Computed values

| compound | symmetry | case | method | remark | result | measured |
|---|---|---|---|---|---|---|
| Li8PtO6 | R-3 | - | LDA | - | volume per atom 8.1 Å³/atom | - |
| ZnO | F-43m | at 15 GPa | RPBE | - | volume per atom 11.6 Å³/atom | ZnO (P63mc) at ambient pressure: volume = 11.80 Å³/atom (diffraction) |
| sphalerite zinc(II) selenide | - | at 2 GPa | AM05 | - | hole effective mass mh* harmonically averaged over directions 0.237 m_0 | ZnSe (F-43m) at ambient pressure: hole mass = 0.6 m_e (density-of-states) |
| epsilon-dititanium nitride | - | +2.4% uniaxial deformation along [110] | GFN1-xTB (tight binding) | - | volume per atom 12.4 Å³/atom | unstrained Ti2N (P42/mnm): volume = 12.37 Å³/atom (diffraction) |
| L12 TiPd3 | - | - | PBEsol | - | lowest zone-centre optic mode frequency (negative when imaginary) 143.8 cm^-1; electron mean free path at 300 K 43.46 nm | - |
| CdSb2O6 | P-31m | - | AM05 | - | theoretical energy band gap 1.12 eV | optical gap = 3.48 eV (at an unstated temperature, from a diffuse-reflectance Tauc plot, on a powder) |
| In2GaP3 | I-4m2 | on the lattice of In2AlP3 | PBEsol | - | hole effective mass mh* harmonically averaged over directions 0.142 m_0 | - |
| Heusler ZrCu2Al | Fm-3m | - | PBEsol | - | near-Fermi-level density of states (DOS, window half-width ≈ 0.2 eV) 0.312 states/eV per atom; mean Fermi velocity ⟨vF⟩ 7.160 10⁵ m/s; G_Hill 51.67 GPa; modulus of elasticity (Hill average) 138.1 GPa; elastic tensor component C11 186.1 GPa; elastic tensor component C12 118.0 GPa | - |
| Sr2ZnN2 | I4/mmm | biaxial ε∥ = +0.75%, (001) plane | PET-MAD-S 1.6 (machine-learned potential) | - | average lattice thermal conductivity at 300 K 5.000 W/(m K); phonon thermal conductivity perpendicular to the c-axis at 300 K 4.728 W/(m K); lattice contribution to the c-axis thermal conductivity at 300 K 5.543 W/(m K); direction-averaged lattice contribution to the thermal conductivity at 300 K with every element isotopically pure 5.102 W/(m K) | - |
| L12 YPt3 | - | biaxial ε∥ = +2%, (001) plane | PBEsol | - | density 16.41 g/cm3; mean distance to the closest neighbouring atom 2.871 Å; smallest first-neighbour distance of platinum 2.871 Å; distance from Pt to its farthest first-shell neighbor 2.930 Å; ε⊥ (normal to the (001) plane) -2.143 % | - |
| TiMoC | P3m1 | - | r²SCAN | without LO-TO splitting | highest phonon wavenumber at q = 0 (without LO–TO splitting) 659 cm^-1 | - |
| Ag2CuRu | P3m1 | at the lattice parameters of Ag2CuAl | revPBE | doubtful | max. atomic spin moment ms 0.601 Bohr magnetons | - |
| omega-phase titanium | - | -0.5% uniaxial deformation along [1-100] | r²SCAN | - | near-Fermi-level density of states (DOS, window half-width ≈ 0.2 eV) 0.794 states/eV per atom; mean Fermi velocity ⟨vF⟩ 2.235 10⁵ m/s; intraband plasma frequency ωp (isotropic average) 2.750 eV; bulk resistivity × MFP, directional mean 19.30 10⁻¹⁶ Ω m²; strain energy 0.253 meV atom⁻¹; uniaxial stress (tension positive) -0.879 GPa | unstrained Ti (P63/mmc): plasma energy = 2.52 eV (Drude fit by eye to infrared optical constants) |
| HfPdSi | F-43m | - | WC | - | hole effective mass mh* harmonically averaged over directions 0.536 m_0 | - |
| TaRuN | P4/nmm | - | PET-OMAD-S (machine-learned potential) | - | G_Hill 154.2 GPa; modulus of elasticity (Hill average) 395.4 GPa; elastic tensor component C11 511.2 GPa; elastic tensor component C12 274.3 GPa; elastic tensor component C13 190.9 GPa; elastic tensor component C33 420.4 GPa | - |
| GaBP2 | P-4m2 | - | PET-OMAD-S (machine-learned potential) | - | G_Hill 70.43 GPa; modulus of elasticity (Hill average) 175.4 GPa; elastic tensor component C11 216.4 GPa; elastic tensor component C12 47.09 GPa; elastic tensor component C13 74.98 GPa; elastic tensor component C33 205.8 GPa | - |
| zinc-blende cadmium(II) telluride | F-43m | - | PET-OMat-S+D3(BJ) (machine-learned potential) | - | volume per atom 34.7 Å³/atom | volume = 34.01 Å³/atom (diffraction) |
| xenotime yttrium orthophosphate | I4_1/amd | - | PET-OMAD-S (machine-learned potential) | - | volume per atom 11.9 Å³/atom | volume = 11.87 Å³/atom (diffraction) |
| C15 HfZn2 | Fd-3m | -0.8% biaxial strain in the (001) plane | revPBE | - | near-Fermi-level density of states (DOS, window half-width ≈ 0.2 eV) 1.139 states/eV per atom; strain energy 1.316 meV atom⁻¹; direction-averaged in-plane stress σip (positive for tension) -1.613 GPa | - |
| GaAl2NP2 | P3m1 | - | optB88-vdW | doubtful: the gap is so narrow that the bands may be inverted | average electron effective mass 0.18 m_0 | - |
| Sr4TeS3 | Pm-3m | - | LDA | - | average electron effective mass 0.36 m_0 | - |
| VNbCB | P3m1 | - | r²SCAN | - | ΔHf -0.60 eV per atom | - |
| TaNi2 | I4/mmm | - | rev-vdW-DF2 | - | volume per atom 13.0 Å³/atom | volume = 13.23 Å³/atom (diffraction) |
| Sr2PdS3 | Immm | - | TPSS | - | volume per atom 24.1 Å³/atom | - |
| cubic Laves phase NaAu2 | - | - | PBEsol | - | volume per atom 19.8 Å³/atom | volume = 20.16 Å³/atom (diffraction) |
| t-lanthanum orthovanadate | - | - | PBEsol | - | ΔHf -3.12 eV per atom | - |
| AgAl | P-3m1 | - | LDA | - | mean Fermi velocity ⟨vF⟩ 8.630 10⁵ m/s | - |
| zinc-blende gallium(III) phosphide | - | biaxial ε∥ = -0.5%, (001) plane | PBEsol | - | volume per atom 20.0 Å³/atom | unstrained GaP (F-43m): volume = 20.24 Å³/atom (diffraction) |
| CaF2 | Fm-3m | +3% biaxial strain in the (001) plane | GW (G0W0@PBEsol) | - | theoretical min. direct gap 10.43 eV | unstrained CaF2 (Fm-3m): smallest direct gap = 12.1 eV (far-UV reflectance) |
| sphalerite (zinc(II) sulfide) | - | at 3 GPa | HSE06@PBE | - | theoretical min. direct gap 3.584 eV | ZnS (β, F-43m) at ambient pressure: band gap = 3.6 eV (0 K) |
| Mo3TiN4 | Pm-3m | - | PBE | doubtful | near-Fermi-level density of states (DOS, window half-width ≈ 0.2 eV) 0.725 states/eV per atom | - |
| CrMo | Pm-3m | - | PBE | - | volume per atom 13.7 Å³/atom | - |